DFT results

* ordered In0.5Ga0.5Se0.75Te0.25 [P3m1]: PBE+D3(BJ) lattice parameter a 3.981 Å, c-axis lattice parameter 16.43 Å, mass per unit volume 5.402 g/cm3, mean nearest-neighbor separation 2.611 Å
* ordered WS0.75Te1.25 [Pm], uniaxial [010] strain of +2%: r2SCAN+D3(BJ) lattice parameter a 5.985 Å, unit-cell parameter b 3.425 Å, c-axis lattice parameter 14.17 Å, mass per unit volume 8.432 g/cm3, mean nearest-neighbor separation 2.579 Å, distance from tungsten to the closest atom in its first coordination shell 2.391 Å
* In3GaAl2N6 [P3m1], uniaxial [0001] strain of -2%: DFT (PBEsol) lattice parameter a 3.350 Å, c-axis lattice parameter 16.01 Å, mass per unit volume 5.893 g/cm3, mean nearest-neighbor separation 1.983 Å, distance from gallium to the closest atom in its first coordination shell 1.936 Å, largest Ga–ligand distance in the first coordination shell 2.011 Å
* ordered NiCl1.5Br0.5 [C2/m]: rev-vdW-DF2 lattice parameter a 12.10 Å, unit-cell parameter b 6.994 Å, c-axis lattice parameter 6.117 Å, mass per unit volume 4.090 g/cm3, mean nearest-neighbor separation 2.408 Å, conventional unit cell angle β 107.7 degrees
* velikite (Cu2HgSnS4): DFT (PBEsol) lattice parameter a 5.540 Å, c-axis lattice parameter 10.88 Å, mass per unit volume 5.713 g/cm3, mean nearest-neighbor separation 2.336 Å [lab value: a = 5.582, c = 10.893 Å (powder XRD), density = 5.66 g/cm³ (tetragonal, from X-ray cell)]
* HfCo6Ge6 [P6/mmm]: DFT (PBE) lattice parameter a 5.058 Å, c-axis lattice parameter 7.782 Å, mass per unit volume 9.322 g/cm3, mean nearest-neighbor separation 2.456 Å, distance from cobalt to the closest atom in its first coordination shell 2.428 Å, largest Co–ligand distance in the first coordination shell 2.625 Å
* Sn2S3Se [Imm2], -2.4% uniaxial strain along [100]: r2SCAN meta-GGA lattice parameter a 7.246 Å, unit-cell parameter b 7.529 Å, c-axis lattice parameter 10.65 Å, mass per unit volume 4.715 g/cm3, mean nearest-neighbor separation 2.590 Å, distance from tin to the closest atom in its first coordination shell 2.562 Å
* ordered Ta0.25Nb0.75Sb [Pmm2]: DFT (PBE) lattice parameter a 3.722 Å, unit-cell parameter b 3.757 Å, c-axis lattice parameter 12.27 Å, mass per unit volume 9.161 g/cm3, mean nearest-neighbor separation 2.806 Å